| Crystal | Symmetry | Case | Theory | Remark | Result | experimental value |
|---|---|---|---|---|---|---|
| AlGaHfMoO₈ | Cm | +2.4% isotropic strain within the (010) plane | vdW-DF-C09 | - | mean atomic volume 12.8 Å³ per atom | - |
| Mo₂TaTe₈W | Pm | fixed WMo₂VTe₈ cell | rev-vdW-DF2 | - | DOS near EF (about ±0.4 eV) 0.366 states/eV per atom | - |
| AlAsGaP | Fmm2 | - | PET-OMat-S (machine-learned potential) | - | enthalpy of formation -0.46 eV atom⁻¹ | - |
| BMoW | P3m1 | - | GGA-PBEsol | - | mean atomic volume 12.7 Å³ per atom | - |
| NbO₈V₂W | P2/m | -0.75% [100] uniaxial strain | GGA-PBE | - | distance from O to its farthest first-shell neighbor 2.031 angstrom; mean strain normal to the load axis 0.283 % | - |
| AuSb₂Sn₂ | C222 | -0.75% [100] uniaxial strain | GGA-PBEsol | - | mean atomic volume 25.4 Å³ per atom | - |
| α-elemental chromium | - | - | r²SCAN | - | mean atomic volume 11.2 Å³ per atom | volume 11.99 Å³/atom (diffraction) |
| B₄N₇Sc₃ | Cm | at a pressure of 2 GPa | rVV10 | - | electron effective mass m* 0.54 m_e | - |
| GeNi₄Pt | P-6m2 | - | SevenNet-l3i5 (machine-learned potential) | - | frequency of the lowest Γ-point optical mode (negative values denote imaginary frequencies) -66.96 1/cm | - |
| C₂SiW | Pm | [010] axis strained by +1.5%, remaining dimensions unchanged | GGA-PBE | - | mean NN distance 1.924 angstrom; shortest bond length from Si to its first coordination sphere 1.849 angstrom; distance from Si to its farthest first-shell neighbor 1.996 angstrom | - |
| AsNPbZr | P3m1 | at a pressure of 1 GPa | LDA | - | DOS near EF (about ±0.2 eV) 0.412 states/eV per atom; mean carrier speed at the Fermi energy 7.048 10⁵ m/s | - |
| Co₂FeZn | P4/mmm | - | MACE-MPA-0 (machine-learned potential) | - | C44 119.2 GPa; polycrystalline Poisson's ratio ν (Hill average) 0.284; longitudinal wave speed cL in a polycrystal 5.827 km/s; speed of sound (shear waves, polycrystal) 3.201 km/s; Debye temperature from elastic wave velocities 464.8 K | - |
| Co₂NiSi₃Ta₃ | P3m1 | - | GGA-PBEsol | - | DOS near EF (about ±0.2 eV) 0.410 states/eV per atom | - |
| GeIn₂O₇Si | Cm | +3.6% equibiaxial strain in (001), other strain components zero | GGA-PBEsol | - | E_strained − E_unstrained 27.42 meV atom⁻¹; average in-plane stress (σxx + σyy)/2 (tensile > 0) 9.707 GPa | - |
| norsethite BaC₂MgO₆ | R-3m | - | RPBE | - | computed lowest direct band-gap energy E_dir 4.278 eV | - |
| PtRu₂ | I4/mmm | - | GGA-PBE | without LO-TO splitting | ω_max(Γ) 258 1/cm | - |